Compound & Space group & Case & Method & Atomic volume [Å³/atom] & measured \\
\hline
CoMnV$_2$As$_2$ & R3m & - & PBE & 14.1 & - \\
Fe$_9$SrAs$_3$P$_2$ & P6$_3$/mmc & - & PBE & 14.1 & - \\
Ge$_9$C & Cm & - & PET-OMAD-S (machine-learned potential) & 20.1 & - \\
NaLiCu2Te2 & P-3m1 & - & PBEsol & 20.4 & - \\
CSi7 & R3m & - & GFN1-xTB (tight binding) & 19.3 & - \\
AgGaO2 & R3m & - & PBEsol & 13.2 & AgGaO2 (Pna21): volume = 13.59 Å³/atom (293 K, diffraction) \\
alpha-quartz SiO2 & P3221 & - & BKS (force field) & 12.7 & volume = 12.56 Å³/atom (diffraction) \\
MoW$_3$S$_2$Se$_6$ & P3m1 & (0001) biaxial strain, ε = -0.8% & CHGNet 0.3.0+D3(BJ) (machine-learned potential) & 19.2 & - \\
Hg$_2$SeTe & P$\bar{4}$m2 & -1.5% [001] uniaxial strain & PBE & 33.6 & - \\
ZrHfN$_2$ & P$\bar{6}$m2 & - & PET-MAD-S 1.6 (machine-learned potential) & 11.8 & - \\
Mn2NiAuSb2 & R3m & at 8 GPa & PBEsol & 17.6 & - \\
In$_3$BAs$_4$ & Pm & - & PET-OMat-S (machine-learned potential) & 25.1 & - \\